formula & space group & system & functional & remark & result & experiment \\
\hline
lead cadmium zinc selenide PbCd$_2$ZnSe$_4$ & No. 1 & - & HSE06 & - & calculated smallest direct gap 2.256 eV & - \\
Ca1 O7 Si2 Zr1 & No. 5 & - & PBEsol & - & calculated band gap 4.8 eV & - \\
C6I2N4Te2 & P21/c & at 6 GPa & r²SCAN+D3(BJ) & - & lattice constant a 3.495 Å; lattice constant b 7.323 Å; lattice constant c 16.20 Å; density 5.277 g/cm³; mean distance to the nearest neighbour 1.531 Å; mean distance from the Te site to its 2 nearest neighbours 2.007 Å & - \\
As1 La1 O1 Pt1 & No. 129 & - & HSE06 & - & density of states within about 0.2 eV of the Fermi level 0.265 states/eV per atom & - \\
C4 Mo1 Si1 W2 & No. 156 & - & r2SCAN & - & lattice constant a 3.117 Å; lattice constant c 22.98 Å; density 9.271 g/cm³; mean distance to the nearest neighbour 1.965 Å; shortest distance from Si to its first shell of neighbours 1.886 Å; longest distance from Si to its first shell of neighbours 1.937 Å & - \\
magnesium orthogermanate & No. 122 & - & TASK & - & calculated band gap 5.7 eV & Mg2GeO4 (spinel, Fd-3m): optical gap = 5.1 eV (film, spectroscopic ellipsometry) \\
krypton & No. 225 & at 4.5 GPa & r²SCAN+D3(BJ) & - & volume 32 Å³/atom & - \\
potassium iridium oxide KIrO$_2$ & No. 164 & - & SevenNet-0 (machine-learned potential) & without LO-TO splitting & highest zone-center phonon frequency 460 cm-1 & - \\
Pb3Hg2Te5 & R-3m & - & LDA & doubtful: it includes the strain energy of another functional's geometry & formation energy -0.2 eV/atom & - \\
Mg-Sc-Ag compound MgScAg$_2$ & No. 123 & - & r2SCAN & - & volume 19 Å³/atom & - \\
alpha-lithium nitride & - & +2% biaxial strain in the (0001) plane & PBEsol & - & volume 11 Å³/atom & unstrained Li3N (P6/mmm): volume = 11.36 Å³/atom (diffraction) \\
Rh-Cu-Ni-Al compound Rh$_2$CuNiAl$_2$ & No. 65 & - & r2SCAN & - & calculated band gap 0.0 eV & - \\
Ta-W-Mo compound TaW$_2$Mo$_{13}$ & No. 123 & - & PET-MAD-S 1.6 (machine-learned potential) & - & shear modulus (Hill average) 98.86 GPa; Young's modulus (Hill average) 251.5 GPa; elastic constant C11 322.2 GPa; elastic constant C12 114.2 GPa; elastic constant C13 114.8 GPa; elastic constant C33 321.2 GPa & - \\
Pb3 S1 Se1 Te1 & No. 12 & +2.4% biaxial strain in the (100) plane & MVS & - & calculated smallest direct gap 0.830 eV & - \\
potassium lead cadmium telluride K$_2$PbCd$_2$Te$_4$ & No. 12 & - & LMBJ & - & calculated band gap 1.7 eV & - \\
L10 NiPt & P4/mmm & +1.5% shear strain between [001] and [100] & LDA (VWN) & - & density of states within about 0.2 eV of the Fermi level 1.744 states/eV per atom; mean Fermi velocity 2.886 10⁵ m/s; spin polarisation near the Fermi level -33.50 %; largest spin moment on one atom 0.614 μB & unstrained Ni0.5Pt0.5 (alloy, Fm-3m): ordered moment = 0.28 μB (for Ni, magnetic diffuse neutron scattering) \\